Simulation summary

PET-OMat-S (machine-learned potential) run on hexagonal Co4C2AsCl (P-6m2), at 4 GPa finished: average volume per atom = 10.8 Å³ per atom
MACE-MPA-0 (machine-learned potential) run on tetragonal Fe3PtCo4 (P4/mmm) finished: frequency of the lowest Γ-point optical mode (negative values denote imaginary frequencies) = 80.00 cm⁻¹
DFT-PBE run on tetragonal LuTaN2F2 (P-4m2) finished: calculated electronic band gap = 2.24 eV
DFT-PBEsol run on L12 Ni3Pt (Pm-3m) finished: N(E) within ~0.2 eV of EF = 1.604 states/eV per atom, spin polarisation near the Fermi level = -65.22 %, GH = 104.2 GPa, polycrystalline Young's modulus (Hill) = 272.7 GPa, stiffness matrix element C11 = 324.2 GPa, stiffness matrix element C12 = 194.5 GPa
PET-OMat-S (machine-learned potential) run on cubic BaSe (Fm-3m), on the lattice of BaTe finished: K0 = 14 GPa [measured: unstrained BaSe (NaCl type, Fm-3m): bulk modulus = 36 GPa (mean cation polyhedral modulus, equals crystal's by symmetry)]
DFT-PBE run on orthorhombic Mg3Sc3Tl2 (Amm2) (remark: doubtful: it includes the strain energy of another functional's geometry) finished: E_form = -0.09 eV atom⁻¹
DFT-PBEsol run on tetragonal TiAl (P4/nmm), -1% uniaxial strain along [100] finished: average volume per atom = 16.1 Å³ per atom
WC run on hexagonal NbP (P-6m2) finished: mean Fermi velocity ⟨vF⟩ = 3.229 10⁵ m/s
DFT-PBE run on tetragonal BaAl4Si3 (P4/mmm), on the lattice of BaMg4Si3 finished: mean nearest-neighbour distance = 2.757 Å, mean bond length between the Al site and its 11 nearest neighbours = 3.076 Å
GFN1-xTB (tight binding) run on rhombohedral AgCuCl2 (R-3m) finished: stiffness matrix element C33 = 101.1 GPa, stiffness matrix element C44 = 25.45 GPa
SevenNet-0 (machine-learned potential) run on rhombohedral Li2TaSbO6 (R3) finished: average volume per atom = 10.8 Å³ per atom
PBE+D3(BJ) run on α-SnO (P4/nmm), +1.5% biaxial strain in the (001) plane finished: frequency of the lowest Γ-point optical mode (negative values denote imaginary frequencies) = 108.1 cm⁻¹
PET-MAD-S 1.6 (machine-learned potential) run on tetragonal YAlN2 (P4/mmm) finished: K0 = 175 GPa
DFT-PBEsol run on Re3N (P-6m2), +1% biaxial strain in the (11-20) plane finished: average volume per atom = 12.3 Å³ per atom
SevenNet-0 (machine-learned potential) run on α-PbF2 (Pnma) finished: average volume per atom = 16.8 Å³ per atom [measured: volume = 15.91 Å³/atom (diffraction)]
DFT-r2SCAN run on tetragonal B2Te5 (I4/m) finished: average volume per atom = 27.3 Å³ per atom
DFT-r2SCAN run on cubic Na3BiSe3 (P2_13), at 0.5 GPa finished: directionally averaged hole effective mass (harmonic mean) = 1.480 m₀
DFT (LDA) run on 2H-MoTe2 (P6_3/mmc) finished: directionally averaged hole effective mass (harmonic mean) = 1.503 m₀
r2SCAN+rVV10 run on monoclinic Pb7Bi4Se13 (C2/m), +0.5% uniaxial strain along [100] finished: calculated smallest direct gap = 0.712 eV [measured: unstrained Pb7Bi4Se13 (monoclinic, C2/m): band gap = 0.29 eV]
CHGNet 0.3.0 (machine-learned potential) run on dhcp Al finished: average volume per atom = 16.6 Å³ per atom [measured: Al (Fm-3m): volume = 16.41 Å³/atom (diffraction)]
PET-OMat-S (machine-learned potential) run on HfMoSi2C4 (P3m1) finished: stiffness matrix element C44 = 23.66 GPa, Poisson's ratio νH in the Hill approximation = 0.353, longitudinal sound velocity vl (polycrystalline) = 6.440 km/s, vt (polycrystal) = 3.066 km/s, Debye temperature (elastic) = 442.8 K
RPBE run on rutile NiF2 (P4_2/mnm) (remark: not the ground state; without LO-TO splitting) finished: ω_max(Γ) = 469 cm⁻¹
DFT-r2SCAN run on Nb3WMo3 (R3m), +2% biaxial strain in the (0001) plane finished: lattice parameter a = 3.139 Å, c-axis lattice parameter = 43.16 Å, density = 10.15 g/cm^3, mean nearest-neighbour distance = 2.706 Å, shortest Nb–neighbor distance in the first coordination shell = 2.715 Å, longest center-to-vertex distance in the Nb coordination polyhedron = 3.139 Å
MACE-MPA-0 (machine-learned potential) run on trigonal Nb3CS2 (P-3m1) finished: K0 = 167 GPa